DFT results

At the PBE level, TaLuBa$_{2}$O$_{6}$ (space group Fm-3m, #225) shows a cell volume per atom of 15 Å³/atom.

According to LDA (VWN), ZrCu (space group Pm-3m, #221) (-1.5% equibiaxial strain in (111)) has a magnetic moment per atom of 0.0 μ_B/atom.

At the r2SCAN level, ZnSe (space group P63mc) shows an electron effective mass m* of 0.13 m₀. Measurements on ZnSe (cubic, F-43m) find an electron mass of 0.16 m_e.

At the PBEsol level, Na$_{6}$S$_{5}$O (space group P31m, #157) shows a lowest zone-center optical phonon frequency (negative if imaginary) of 28.91 1/cm.

According to PBEsol, VTaN$_{2}$ (space group Pmm2, #25) (remark: without LO-TO splitting) has a highest-frequency Γ mode without LO–TO splitting of 647 1/cm.

At the PBE level, In5GaAs6 (space group Pm) shows a shortest Ga–X distance (X in the first shell) of 2.513 Å and a largest Ga–ligand distance in the first coordination shell of 2.573 Å.

According to r2SCAN, Al$_{3}$Cu$_{3}$Ni$_{2}$ (space group P4mm, #99) (remark: doubtful: it includes the strain energy of another functional's geometry) has an E$_{f}$ of -0.2 eV per atom.

According to LDA, Ga$_{4}$Fe (space group Im-3m, #229) (remark: doubtful) has a N(E) within ~0.4 eV of E$_{F}$ of 0.800 states/eV per atom.

At the SevenNet-l3i5 (machine-learned potential) level, Ba2BiNbO6 (space group P4/mmm) shows a cell volume per atom of 16 Å³/atom.

At the GLLB-SC level, SnGe$_{2}$Si$_{3}$N$_{8}$ (space group C2/m, #12) (uniaxial strain ∥ [100]: +3.6%) shows a theoretical minimum direct band gap of 2.450 eV.

At the HSE06 level, V$_{2}$BiYO$_{8}$ (space group I-4m2, #119) (+3% equibiaxial strain in (110)) shows a theoretical band gap of 4.0 eV. In the lab, unstrained Bi0.5Y0.5VO4 (alloy, I41/amd) shows a band gap of 2.7 eV (diffuse reflectance onset).

At the revTPSS level, InGa2Al2As5 (space group Cm) shows a theoretical minimum direct band gap of 0.960 eV.

According to PBEsol, CsVMo2O8 (space group P-3m1) has a cell volume per atom of 18 Å³/atom. Experiment gives it a volume of 18.45 Å³/atom (diffraction).

According to PBEsol, a 2D form of WTe$_{2}$ (both in-plane lattice constants changed by +1.5%) has a vacuum work function of 4.5 eV.

At the vdW-DF-C09 level, YHf2Zr (space group P-6m2) (at 1 GPa) shows a N(E) within ~0.2 eV of E$_{F}$ of 0.901 states/eV per atom and a ⟨v$_{F}$⟩ of 2.714 10⁵ m/s.

According to r2SCAN+rVV10, PtNiCo$_{2}$Ge$_{2}$Si$_{2}$ (space group Pmm2, #25) (remark: doubtful) has a N(E) within ~0.4 eV of E$_{F}$ of 0.352 states/eV per atom and a spin polarization near E$_{F}$ of -48.21 %.

At the PET-MAD-S 1.6 (machine-learned potential) level, Nb8C3N5 (space group Pmmm) (+1.5% biaxial strain in the (001) plane) shows a cell volume per atom of 11 Å³/atom.

At the HSE06 level, zinc-blende SiGe (space group F-43m) shows a theoretical minimum direct band gap of 2.610 eV.

At the PBEsol level, ZnCdSSe (space group Pmm2, #25) shows an E$_{f}$ of -0.7 eV per atom.

According to r2SCAN, Ti$_{3}$WO$_{8}$ (space group C2/m, #12) (remark: doubtful: the average over energy may be far from the value at the Fermi level itself, and can even change the other way) has a N(E) within ~0.4 eV of E$_{F}$ of 0.375 states/eV per atom and a spin polarization near E$_{F}$ of 58.79 %.

According to LDA, SnTiBa$_{2}$O$_{6}$ (space group P4/mmm, #123) (-2% equibiaxial strain in (110)) has a theoretical minimum direct band gap of 1.912 eV.

According to MACE-MPA-0 (machine-learned potential), SnCdMg$_{3}$SiO$_{8}$ (space group R3m, #160) has an E$_{f}$ of -2.3 eV per atom.

According to PBEsol, cubic BAs (space group F-43m) (+3.38% shear strain between [001] and [110]) has a theoretical band gap of 0.9 eV. Experimentally, unstrained BAs (zincblende, F-43m) has a band gap of 1.82 eV.

According to MACE-MPA-0 (machine-learned potential), BiSnCuPd (space group P3m1, #156) (remark: without LO-TO splitting) has a highest-frequency Γ mode without LO–TO splitting of 188 1/cm.